We ran r2SCAN on Sr3Cr2O8 (space group R-3m) (-0.75% uniaxial strain along [0001]) and found that its mean transverse strain is 0.286 %. When MoO3-II (space group No. 11) is calculated with M06, the calculated smallest direct gap is 5.041 eV and the median energy of the optical transitions is 8.193 eV. Experiment gives MoO3 (orthorhombic alpha-MoO3, Pnma) a smallest direct gap of 3.2 eV (nanostructure, diffuse reflectance spectroscopy). When trigonal In4P2AsSb (space group No. 156) is calculated with PBEsol, the elastic constant C44 is 20.80 GPa, the Poisson's ratio (Hill average) is 0.309, the Vickers hardness (empirical estimate) is 3.662 GPa, the longitudinal speed of sound in a polycrystal is 4.081 km/s, the transverse speed of sound in a polycrystal is 2.146 km/s and the elastic Debye temperature is 234.4 K. When tetragonal AlCuCo (space group No. 107) (at 8 GPa) is calculated with HSE06, the calculated band gap is 0.00 eV. We ran PET-OMat-S (machine-learned potential) on tetragonal Ti3HfP2 (space group No. 107) (remark: without LO-TO splitting) and found that its highest zone-center phonon frequency is 388 cm-1. When CoTi3Cu4 (space group P4mm) (on the lattice of CoNi3Cu4) is calculated with r2SCAN, the reflectance at 589 nm is 61.64 %, the refractive index at 589 nm is 3.068 and the refractive index at 193 nm is 1.201. We ran BEEF-vdW on tetragonal Ga2ZnTa (space group No. 123) (in the TaZnAl2 lattice) (remark: doubtful) and found that its mean Fermi velocity is 5.976 10⁵ m/s. When tetragonal NiCo3 (space group No. 139) is calculated with MS-B86bl, the density of states within about 0.2 eV of the Fermi level is 0.768 states/eV per atom, the spin polarisation near the Fermi level is -62.03 % and the largest spin moment on one atom is 1.884 μB. When triclinic Cd3GeO4 (space group No. 1) is calculated with PBEsol, the calculated band gap is 1.33 eV. When monoclinic AlIn4N5 (space group No. 8) is calculated with PET-OMat-S (machine-learned potential), the formation energy is -0.22 eV/atom. We ran PBEsol on trigonal Pt3Ta2 (space group No. 156) (at 12 GPa) and found that its volume is 15.3 Å³/atom. We ran evGW@r²SCAN on monoclinic Ga3In5Se8 (space group No. 6) and found that its calculated band gap is 1.23 eV. When Co3Mn2Ru2Ni (space group P-4m2) is calculated with PET-OMat-S (machine-learned potential), the lowest optical phonon at the zone centre (negative if imaginary) is 139.0 cm⁻¹. When In2Al6P5As3 (space group P3m1) is calculated with r2SCAN, the volume is 22.6 Å³/atom. When monoclinic TiMg8Si3S16 (space group No. 6) is calculated with SOGGA (remark: doubtful: it includes the strain energy of another functional's geometry), the formation energy is -1.17 eV/atom. When Fe3CoMnNi (space group P4mm) (+1.6% biaxial strain in the (001) plane, other dimensions held) is calculated with optB86b-vdW, the density of states within about 0.2 eV of the Fermi level is 1.370 states/eV per atom, the spin polarisation near the Fermi level is -23.67 % and the largest spin moment on one atom is 2.745 μB. When hexagonal-diamond Ge (space group P63/mmc) (+1.5% biaxial strain in the (11-20) plane) is calculated with r2SCAN, the energy relative to the unstrained cell is 5.217 meV/atom and the mean in-plane stress, positive in tension is 2.487 GPa. When hexagonal Ir3PuB2 (space group No. 191) is calculated with MS-PBEl, the net magnetic moment is 0.85 μB/atom. When Hg3HfSe2Br6 (space group P21/c) (+3.38% shear strain between [100] and [010]) is calculated with r²SCAN50, the calculated band gap is 5.68 eV. When YAgCuZn (space group F-43m) is calculated with PBEsol (remark: without LO-TO splitting), the highest zone-center phonon frequency is 192 cm-1. We ran MS-B86bl on tetragonal CoCaC (space group No. 129) (remark: doubtful: it includes the strain energy of another functional's geometry) and found that its formation energy is -0.05 eV/atom. We ran r2SCAN on orthorhombic AlRu3Ni4 (space group No. 47) (+1.5% equibiaxial strain in (001), other strain components zero) and found that its calculated band gap is 0.00 eV. We ran PBEsol on rhombohedral Pt (space group No. 166) ((0001) biaxial strain, ε = -2%) and found that its volume is 14.8 Å³/atom. In the lab, unstrained Pt (Fm-3m) shows a volume of 15.09 Å³/atom (diffraction). We ran HSE06 on OII-HfO2 (+2% [010] uniaxial strain, lateral dimensions fixed) and found that its onset of strong absorption (10 per μm) is 6.535 eV, its reflectance at 589 nm is 14.35 %, its refractive index at 589 nm is 2.219, its extinction coefficient at 589 nm is 0.000, its refractive index at 193 nm is 2.897 and its extinction coefficient at 193 nm is 0.105. When unstrained HfO2 (phase not stated) is measured, the refractive index is 1.95 (infrared). When Rb2Ag2HfS4 (space group C222) is calculated with r2SCAN, the mean electron effective mass is 0.39 m_e. When O2BrF (space group Cc) (at 2 GPa) is calculated with DD-RSH-CAM, the calculated band gap is 6.32 eV. When orthorhombic PbSr3H2 (space group No. 63) is calculated with SevenNet-l3i5 (machine-learned potential) (remark: doubtful: it relaxed to a cell whose proportions differ from the given one's by over 8%), the lowest optical phonon at the zone centre (negative if imaginary) is 36.68 cm⁻¹. When monoclinic Li2SOH2 (space group No. 6) is calculated with DSH, the calculated band gap is 6.29 eV. When rhombohedral KRbCl2F12 (space group No. 148) ((11-20) biaxial strain, ε = -1%) is calculated with HSE06, the calculated smallest direct gap is 4.641 eV. When cubic Si (space group No. 221) (initial space group R-3m) is calculated with r²SCAN+rVV10, the density is 2.910 g/cm³, the mean distance to the nearest neighbour is 2.521 Å, the lattice constant a is 2.521 Å and the shortest distance from Si to another atom is 2.521 Å. Measurements on Si (diamond type, Fd-3m) find a density of 2.33 g/cm³. We ran HSE06 on monoclinic HgMnF2 (space group No. 12) ((001) biaxial strain, ε = +2%) and found that its calculated band gap is 0.96 eV. When tetragonal BeCd4S5 (space group No. 119) is calculated with PBEsol, the calculated band gap is 1.30 eV.